* ZrTi2CdIn2 [I4/mmm]: GGA-PBEsol formation energy -0.20 eV/atom
* Cs2NaAlF6 [Fm-3m]: GGA-PBEsol static dielectric constant 7.5
* K2ScSbTe2S2 [P2/m]: SevenNet-0+D3(BJ) (machine-learned potential) elastic Debye temperature 202.9 K
* CaSnO3 [Cmcm], +2% [100] uniaxial strain: PET-OMat-S+D3(BJ) (machine-learned potential) energy relative to the unstrained cell 4.642 meV/atom, uniaxial stress, positive in tension 5.959 GPa
* damiaoite (PtIn2): r2SCAN+SOC volume 21.8 Å³/atom [measured: volume 21.37 Å³/atom (diffraction)]
* Rb2ZnSiTe4 [I-42m]: GGA-PBEsol (remark: without LO-TO splitting) highest zone-center phonon 347 cm-1
* VMo [Imma]: HSE lowest optical phonon at the zone centre (negative if imaginary) 202.6 cm⁻¹
* Sc2ZnIn [P4/mmm], strained +6.75% in shear between [100] and [001]: SevenNet-l3i5 (machine-learned potential) energy relative to the unstrained cell 8.245 meV/atom, shear stress 1.957 GPa
* Sc3Rh2Ag [P4/mmm]: GGA-PBEsol elastic constant C44 51.15 GPa, Drude plasma energy (mean over directions) 4.684 eV, Drude plasma energy (in the basal plane) 4.478 eV, Drude plasma energy (along c) 5.071 eV, resistivity times mean free path, ρλ (mean over directions) 12.32 10⁻¹⁶ Ω m², resistivity times mean free path, ρλ (in the basal plane) 12.87 10⁻¹⁶ Ω m²
* Cu5NiSn3Sb3 [R3]: PET-OMat-S (machine-learned potential) bulk modulus 78 GPa
* SO3 [P21/c], (010) in-plane biaxial strain of +3%: r2SCAN+D3(BJ) lattice constant a 6.277 Å, lattice constant b 4.033 Å, lattice constant c 9.223 Å, density 2.423 g/cm³, mean distance to the nearest neighbour 1.463 Å, shortest distance from O to its first shell of neighbours 1.408 Å [measured: SO3 (P21/c): a = 6.2, b = 4.06, c = 9.31 Å (X-ray diffraction, on the paper's own axes); unstrained SO3 (asbestos-like form, P21/c): density 2.42 g/cm³]
* In3Al4P4As3 [R3m]: HSE lattice constant a 4.059 Å, lattice constant c 69.79 Å, density 4.007 g/cm³, mean distance to the nearest neighbour 2.448 Å, shortest distance from P to its first shell of neighbours 2.359 Å, longest distance from P to its first shell of neighbours 2.563 Å
* OsO4 [I-42m], under 6 GPa pressure: optB88-vdW volume 12.6 Å³/atom [measured: OsO4 (C2) at ambient pressure: volume 16.43 Å³/atom (diffraction)]
* In3B2P3As2 [Imm2]: r²SCAN (remark: without LO-TO splitting) highest zone-center phonon 614 cm-1
* CaAs2O6 [C2/m]: DFT-LDA hole mass (harmonic mean over directions) 1.887 m_e
* Ti2TaAl3 [P2/m]: GGA-PBEsol (remark: without LO-TO splitting) highest zone-center phonon 331 cm-1